First-principles data

TiMg [P4/nmm] | r2SCAN | resistivity times mean free path, ρλ (along c): 48.07 10⁻¹⁶ Ω m²
V2NbCN2 [Imm2] | r2SCAN | volume: 10 Å³/atom
Pb3HgTe4 [P4/mmm] | PBEsol (remark: without LO-TO splitting) | highest zone-center phonon frequency: 113 cm-1
TaNb3Mo4 [Pmmm] | PET-OMat-S (machine-learned potential) | lowest optical phonon at the zone centre (negative if imaginary): 84.08 cm⁻¹
β-zinc molybdenum oxide, +3% uniaxial deformation along [001], cell otherwise fixed | HSE06 (remark: without LO-TO splitting) | highest zone-center phonon frequency: 906 cm-1; vs measured: unstrained ZnMoO4 (P2/c): highest zone-centre phonon = 878 cm⁻¹ (powder, FT-Raman)
SrIrNiP2 [I-4m2] | PBEsol | Drude plasma energy (mean over directions): 4.361 eV | Drude plasma energy (in the basal plane): 4.668 eV | Drude plasma energy (along c): 3.671 eV | resistivity times mean free path, ρλ (mean over directions): 12.03 10⁻¹⁶ Ω m² | resistivity times mean free path, ρλ (in the basal plane): 10.10 10⁻¹⁶ Ω m² | resistivity times mean free path, ρλ (along c): 19.46 10⁻¹⁶ Ω m²
La2Pd2PSbO2 [P4mm] | SevenNet-0 (machine-learned potential) (remark: doubtful: it relaxed to a cell whose proportions differ from the given one's by over 8%) | shear modulus (Hill average): 28.51 GPa | Young's modulus (Hill average): 76.88 GPa | elastic constant C11: 126.8 GPa | elastic constant C12: 68.68 GPa | elastic constant C13: 68.34 GPa | elastic constant C33: 101.7 GPa
Co2GaGe [Fm-3m], +3% equibiaxial strain in (001) | HSE06 | theoretical band gap: 0.0 eV